{"compound": "Al₄As₃Sb", "space_group": "I4̄2m, no. 121", "method": "HSE06", "calculated Eg [eV]": 1.80}
{"compound": "α-tantalum", "system": "(001) biaxial strain, ε = +1%", "method": "PBEsol", "remark": "doubtful", "phonon resistivity ρph perpendicular to c at room temperature [micro-ohm cm]": 13.15, "electron-phonon coupling strength λ": 0.957, "measured": "unstrained Ta (Im-3m): resistivity 13.1 μΩ cm (polycrystal, 293 K, handbook value), electron–phonon coupling constant 0.65"}
{"compound": "CdTi", "space_group": "P4/nmm, no. 129", "method": "PBE", "remark": "doubtful", "mean Fermi velocity ⟨vF⟩ [10⁵ m/s]": 3.584}
{"compound": "half-Heusler NiTiGe", "method": "PBEsol", "frequency of the lowest Γ-point optical mode (negative values denote imaginary frequencies) [cm-1]": 245.9, "mean high-frequency relative permittivity": 21.69, "lattice thermal conductivity at room temperature, averaged over x, y and z [W/m-K]": 24.50, "mean κ_lat of the monoisotopic crystal at room temperature [W/m-K]": 27.44, "n_avg (long-wavelength limit, mean over directions)": 4.657, "birefringence Δn (ne − no)": 0.000}
{"compound": "W2PdB2", "space_group": "Immm", "method": "PET-OMat-S (machine-learned potential)", "Hill shear modulus [GPa]": 119.6, "VRH-averaged elastic modulus E [GPa]": 316.0, "Poisson's ratio (Hill)": 0.321, "speed of sound (longitudinal, polycrystalline) [km s⁻¹]": 5.629, "polycrystalline transverse sound velocity [km s⁻¹]": 2.891, "Debye temperature (elastic) [K]": 427.1}
{"compound": "Sn₃SiO₈", "space_group": "Immm, no. 71", "method": "PBEsol", "incompressibility [GPa]": 205}
{"compound": "Ag₃RbCl₄", "space_group": "Pm3̄m, no. 221", "method": "LDA", "E_f [eV atom⁻¹]": -0.76}
{"compound": "Ba₂Cl₃F", "space_group": "Pn3̄m, no. 224", "method": "PBEsol", "density ρ [g cm⁻³]": 3.819, "average nearest-neighbor distance [Å]": 3.045, "cell parameter a [Å]": 7.033, "mean interatomic distance between fluorine and its 4 nearest neighbouring atoms [Å]": 3.045, "mean interatomic distance between chlorine and its 4 nearest neighbouring atoms [Å]": 3.045}
{"compound": "AlGaPSb", "space_group": "Pmm2, no. 25", "system": "under uniaxial strain of -3.6% in the [010] direction, other dimensions fixed", "method": "PBE+D3(BJ)", "E_strain [meV/atom]": 13.46, "uniaxial stress σ (positive in tension) [GPa]": -5.046}
{"compound": "SrGaSiH", "space_group": "P3m1", "system": "+1% biaxial strain in the (0001) plane", "method": "r2SCAN+D3(BJ)", "calculated Eg [eV]": 0.62}
{"compound": "Li₈Te₃S", "space_group": "Pm3̄m, no. 221", "method": "LDA", "electron effective mass [m_0]": 0.35}
{"compound": "zinc-blende AlAs", "space_group": "F-43m", "method": "PBEsol", "density ρ [g cm⁻³]": 3.694, "average nearest-neighbor distance [Å]": 2.459, "cell parameter a [Å]": 5.680, "mean distance between the aluminum site and the 4 closest atoms [Å]": 2.459, "measured": "density 3.76 g/cm³ (cubic, 300 K), a = 5.661 Å (zincblende, 298 K)"}